| Compound | Symmetry | Case | observed | Functional | Remark | Result |
|---|---|---|---|---|---|---|
| TiRhP | Pnma | - | - | PBEsol | - | Θ$_D$ (elastic) 547.0 K |
| MnCo$_4$Ge$_6$ | I-42m | - | - | SevenNet-l3i5 (machine-learned potential) | - | B$_0$ 123 GPa |
| BaSrPdAg3Ga4 | I212121 | +4.5% uniaxial strain along [001] | - | r²SCAN | - | D(E) averaged from about 0.4 eV below to about 0.4 eV above E$_F$ 0.502 states/eV per atom; strain energy 3.233 meV/atom; uniaxial stress (tension positive) 1.300 GPa |
| PbHfSiO$_5$ | C2/c | ε$_{biax}$ = +1.5% in the (100) plane, all other strains zero | - | r²SCAN | - | average nearest-neighbor distance 1.828 Å; shortest bond length from O to its first coordination sphere 1.640 Å; maximum distance from O to its first-shell neighbors 2.019 Å |
| PtNiSi$_2$ | Pm | ε$_{biax}$ = +1.6% in the (001) plane, all other strains zero | - | AM05 | - | D(E) averaged from about 0.4 eV below to about 0.4 eV above E$_F$ 0.293 states/eV per atom |
| YZrN2 | P4/mmm | - | - | r²SCAN | - | cell volume per atom 13.2 Å³/atom |
| Ta$_3$O$_8$ | Pmma | - | volume = 13.02 Å³/atom (diffraction) | HSE06 | - | cell volume per atom 13.4 Å³/atom |
| TiMnPd$_6$ | P4/mmm | P = 10 GPa | - | r²SCAN | - | net spin moment 0.56 μ_B/atom |
| Cs$_2$La$_2$Bi$_2$S | I4/mmm | - | - | SOGGA | doubtful: it includes the strain energy of another functional's geometry | formation energy from the elements -1.02 eV per atom |
| K2Ag2TiS4 | P1 | - | - | HSE06 | doubtful: it includes the strain energy of another functional's geometry | formation energy from the elements -0.98 eV per atom |
| SrCdTi$_2$N$_4$ | P4mm | - | - | MACE-MPA-0+D3(BJ) (machine-learned potential) | - | cell volume per atom 13.5 Å³/atom |
| B$_5$AlP$_5$As | P3m1 | -3% [11-20] uniaxial strain | - | M06-SX | - | calculated energy gap 0.00 eV |
| Zr$_2$NbMn$_2$ | Immm | - | - | HSE06 | - | D(E) averaged from about 0.2 eV below to about 0.2 eV above E$_F$ 0.615 states/eV per atom; G$_H$ 46.24 GPa; E$_{Hill}$ 126.3 GPa; Poisson's ratio (Voigt–Reuss–Hill average) 0.365; aggregate compressional wave velocity V$_P$ 5.382 km/s; polycrystalline transverse sound velocity 2.480 km/s |
| Pb$_2$Zn$_3$Se$_3$Te$_2$ | R3m | P = 1 GPa | - | SOGGA | - | direction-averaged hole mass m$_h$ (harmonic mean) 0.416 m_0 |
| 15R-ZnS | R3m | +4.5% biaxial strain in the (0001) plane | - | PET-MAD-S 1.6 (machine-learned potential) | - | strain energy 35.53 meV/atom; average in-plane normal stress (+ tensile, − compressive) 6.084 GPa |
| CrHf$_2$NbN$_4$ | C2/m | - | - | MACE-MPA-0 (machine-learned potential) | without LO-TO splitting | highest Γ-point phonon frequency 482 cm⁻¹ |